{"formula": "Li3PS4", "sg": "I-42m", "case": "-2% uniaxial strain along [110]", "xc": "DFT (PBEsol)", "volume [Å³/atom]": 19.1}
{"formula": "cubic TiGeSi4N8", "sg": "F-43m, No. 216", "xc": "DFT (PBE)", "volume [Å³/atom]": 9.2}
{"formula": "RbTaO3", "sg": "Pm-3m", "xc": "DFT-LDA", "volume [Å³/atom]": 12.7, "measured": "RbTaO3 (C2/m): volume = 16.53 Å³/atom (diffraction)"}
{"formula": "tetragonal Ba2FeNbO6 (barium iron niobium oxide)", "sg": "P4/mmm, No. 123", "case": "biaxial ε_∥ = +1.6%, (110) plane", "xc": "CHGNet 0.3.0 (machine-learned potential)", "volume [Å³/atom]": 14.3}